DFT (r2SCAN) gives Zn2GeS4 (space group I-4) a heat of formation of -0.7 eV per atom.
r2SCAN+rVV10 gives AuIn5Se4S4 (space group Cmm2) a heat of formation of -0.6 eV per atom.
r2SCAN+rVV10 gives wurtzite indium(III) antimonide a heat of formation of -0.2 eV per atom. In the lab, InSb (F-43m) shows a formation enthalpy of -34.1 kJ/mol (298 K, tin solution calorimetry).
DFT (r2SCAN) gives the lithium lutetium oxide LiLuO2 (space group I41/amd) a heat of formation of -3.2 eV per atom.
DFT (r2SCAN) gives the zinc indium gallium oxide Zn3InGaO6 (space group R3m) a heat of formation of -1.8 eV per atom.
DFT (r2SCAN) gives Sc3ZrO (space group P4/mmm) a heat of formation of -1.2 eV per atom.
DFT (r2SCAN) gives pyrochlore yttrium dititanate a heat of formation of -3.7 eV per atom. Measurements on Y2Ti2O7 (Fd-3m) find a formation enthalpy of -3870 kJ/mol (powder, 298.15 K, oxide melt solution calorimetry).
DFT (r2SCAN) gives intermetallic Ba11Mg8Bi14 (space group C2/m) a heat of formation of -0.9 eV per atom.